First-principles data

[HSE06] MgMo₂O₄ in Fd3̄m: calculated least direct gap = 2.62 eV, density = 5.71 g/cm³, energy above competing phases = 121 meV/atom
[r²SCAN] K₂Hf₃Se₆ in C2/m: bulk modulus = 41 GPa
[r²SCAN+rVV10] MgZn₃O₄ in I4̄2m: shear modulus = 42 GPa, Young's modulus = 114 GPa
[r²SCAN] NiPdSi2 in Pmc21: calculated band gap = 0.00 eV
[r²SCAN+U] AgZn₇Ni₈O₁₆ in R3̄m (remark: the magnetic order is undecided): largest atomic moment = 1.69 μB, magnetisation = 0.11 T, size of the spin polarisation at Fermi level = 100 %, lead of parallel spins over the best other order = -3 meV per magnetic atom
[r²SCAN] Co₈Ir in I4/mmm, Au at infinite dilution: heat of solution of Au = 0.69 eV, heat of solution of Au at saturation = 0.69 eV, change of volume by one atom of Au = 1.7 Å³
[perturbation theory for the dielectric response (r²SCAN)] Rb₂SiS₃ in C2/m: electronic permittivity behind the polarons = 3.30
[G0W0 with the Bethe-Salpeter equation (from r²SCAN)] lithium niobate-type MgGeO₃ (remark: estimated for the indirect exciton, with the direct one at 5.22 eV): calculated optical gap by G0W0 and the Bethe-Salpeter equation = 5.15 eV; vs measured: MgGeO3 (Pbca): optical gap 5.68 eV (polycrystal, 295 K, diffuse reflectance)
[r²SCAN, against HSE06's band edges] Cd₅OS₄ in I4̄m2, Bi substituting for S: peak of the defect's emission = 1.16 eV, defect's classical barrier to capture = 0.81 eV
[a search for hops corrected in HSE06 (with a learned potential, which alone relaxed some or all structures)] tetragonal BaO2 in I4/mmm, ion: Cu, by: interstitial, directions: 1: migration barrier for interstitial Cu along the easiest path, by HSE06 = 0.157 eV
[r²SCAN] Y₃₁MoAg₃₂ in Im3̄m: formation energy = -0.28 eV per atom
[r²SCAN] RbLuO₂ in R3̄m: magnetic moment = 0.00 μB per atom